Ta<sub>3</sub>Ge<sub>4</sub>Si<sub>2</sub> (C2, monoclinic), under +2.25% shear between [010] and [001] | optB86b-vdW | density of states within about 0.2 eV of the Fermi level: 0.385 states/eV per atom
TaYO<sub>4</sub> (Cmmm, orthorhombic) | HSEsol | theoretical band gap: 4.17 eV [expt.: TaYO4 (P2/c): band gap 5.1 eV (powder, absorption edge and luminescence excitation)]
Cu<sub>4</sub>Ag<sub>2</sub>Ni (I4mm, tetragonal), ε<sub>biax</sub> = -4.5% in the (001) plane | DFT-LDA | density of states within about 0.2 eV of the Fermi level: 0.402 states/eV per atom
LuYLa<sub>2</sub>O<sub>6</sub> (Pm, monoclinic) | r2SCAN meta-GGA (remark: doubtful) | mean electron mass: 1.19 electron masses
ordered HfS<sub>0.5</sub>Se<sub>0.5</sub>Te (P3m1, trigonal), P3m1 site ordering, fraction of unlike pairs = 20% | PBE+D3(BJ) | volume: 25.9 Å³ per atom
ScYO<sub>3</sub> (P2/m, monoclinic), ε<sub>biax</sub> = -0.5% in the (001) plane | PET-OMAD-S+D3(BJ) (machine-learned potential) | volume: 11.8 Å³ per atom
SnCoAu<sub>2</sub> (Fm-3m, cubic) | MACE-MPA-0 (machine-learned potential) | elastic constant C11: 96.59 GPa | elastic constant C12: 113.4 GPa | elastic constant C44: 17.28 GPa
Al<sub>2</sub>LuYO<sub>6</sub> (P-3m1, trigonal), +2.4% [0001] uniaxial strain | r2SCAN meta-GGA | lattice constant a: 3.384 Å | lattice constant c: 11.71 Å | density: 5.918 g/cm³ | mean distance to the nearest neighbour: 1.941 Å | shortest distance from Al to its first shell of neighbours: 1.838 Å | longest distance from Al to its first shell of neighbours: 1.954 Å
LiI (Fm-3m), at 2 GPa | GW (G0W0@PBE) | theoretical band gap: 5.96 eV [expt.: LiI (NaCl structure, Fm-3m) at ambient pressure: band gap 6.1 eV]
4H-SiC, ε<sub>biax</sub> = +1% in the (10-10) plane | DFT (PBEsol) | static permittivity: 10.7 [expt.: unstrained SiC (4H, P63mc): static permittivity 9.66 (300 K)]
CdI2-type HfS<sub>2</sub>, +1.6% (0001) biaxial strain, out-of-plane dimension fixed | PW91 | theoretical band gap: 0.95 eV [expt.: unstrained HfS2 (1T layered, P-3m1): band gap 2.0 eV]
AsGaAl2N4 (Pm) | WC (remark: doubtful: it includes the strain energy of another functional's geometry) | energy of formation: -0.54 eV per atom
ScHfNi4 (F-43m) | PET-OMat-S (machine-learned potential) | energy of formation: -0.50 eV per atom
ordered In<sub>0.5</sub>Ga<sub>0.5</sub>AlSe<sub>3</sub> (Cm, monoclinic) | DFT-LDA (remark: doubtful) | hole mass (harmonic mean over directions): 0.664 m_e
ordered In<sub>0.75</sub>Al<sub>0.25</sub>P<sub>0.875</sub>As<sub>0.125</sub> (P3m1, trigonal) | HSE06 hybrid DFT | theoretical band gap: 1.80 eV
W4GeSi7 (Pm) | PET-OMat-S (machine-learned potential) (remark: without LO-TO splitting) | top optical phonon: 419 cm⁻¹
Hg<sub>3</sub>Cu<sub>6</sub>As<sub>4</sub>S<sub>12</sub> (R3, rhombohedral), +1% [0001] uniaxial strain | PET-MAD-S 1.6 (machine-learned potential) | volume: 20.6 Å³ per atom [expt.: unstrained Hg3Cu6As4S12 (R3): volume 20.43 Å³/atom (diffraction)]
ordered Ga<sub>0.5</sub>Al<sub>0.5</sub>As (F-43m, cubic) | DFT (PBEsol) | volume: 23.0 Å³ per atom
NiPtSi<sub>2</sub> (Pmc2<sub>1</sub>, orthorhombic), +1% [010] uniaxial strain | r²SCAN+rVV10 | density of states at the Fermi level: 0.243 states/eV per atom
ordered Sn<sub>0.25</sub>Ge<sub>1.75</sub>Pb (Cm, monoclinic) | MACE-MPA-0 (machine-learned potential) | energy of formation: 0.19 eV per atom
NiKSiO<sub>4</sub> (P6<sub>3</sub>, hexagonal) | PBE+U | largest spin moment on one atom: 2.140 μB
ordered Ge<sub>0.375</sub>Sn<sub>0.375</sub>Si<sub>0.25</sub> (Cm, monoclinic), 1.5 GPa | DFT (PBE) | density of states at the Fermi level: 0.038 states/eV per atom
PbAl2TiO6 (I-42m) | SevenNet-l3i5 (machine-learned potential) (remark: without LO-TO splitting) | top optical phonon: 758 cm⁻¹
beta-NaS (P63/mmc), at 4 GPa | DFT (PBE) | volume: 20.0 Å³ per atom [expt.: NaS (R-3m) at ambient pressure: volume 26.23 Å³/atom (diffraction)]